Computed values

Within r2SCAN, Ti2NbSe (P4/nmm, no. 129) (remark: the magnetic order is undecided) is found to have a largest local moment of 0.30 μ_B, a net magnetization of 0.00 T, a modulus of the electron spin polarization P(E_F) of 0.00 % and an energy by which FM order is favored over the best competing order of -1 meV per magnetic atom.
Within r²SCAN+rVV10, Zr2TiS3Cl3 (P-1, no. 2) is found to have a largest local moment of 0.91 μ_B, a net magnetization of 0.00 T, a modulus of the electron spin polarization P(E_F) of 0.00 % and an energy by which FM order is favored over the best competing order of -68 meV per magnetic atom.
SrCo12B6 (R-3m, no. 166) was studied in r2SCAN, where its largest local moment equals 1.37 μ_B, its net magnetization equals 0.63 T, its modulus of the electron spin polarization P(E_F) equals 13 % and its energy by which FM order is favored over the best competing order equals 5 meV per magnetic atom.
Within r²SCAN+U, trirutile-type NiTa2O6 is found to have a largest local moment of 1.71 μ_B, a net magnetization of 0.00 T and an energy by which FM order is favored over the best competing order of -4 meV per magnetic atom. In experiments on NiTa2O6 (P42/mnm), the ordered moment is 1.6 μB (for Ni, 1.5 K, neutron powder diffraction).
BaSr3Mn4O12 (R-3m) was studied in r²SCAN+U, where its largest local moment equals 2.53 μ_B, its net magnetization equals 0.00 T and its energy by which FM order is favored over the best competing order equals -65 meV per magnetic atom.
Within r²SCAN+U, CuPtO2 (I-4m2) is found to have a largest local moment of 0.65 μ_B, a net magnetization of 0.00 T and an energy by which FM order is favored over the best competing order of -18 meV per magnetic atom.
MnNiZn (Cmcm, no. 63) was studied in r2SCAN (remark: the magnetic order is undecided), where its largest local moment equals 3.60 μ_B, its net magnetization equals 1.25 T and its modulus of the electron spin polarization P(E_F) equals 16 %.
Within r²SCAN+U, TiWO4 (Cmmm, no. 65) is found to have a largest local moment of 0.87 μ_B, a net magnetization of 0.00 T and an energy by which FM order is favored over the best competing order of -91 meV per magnetic atom.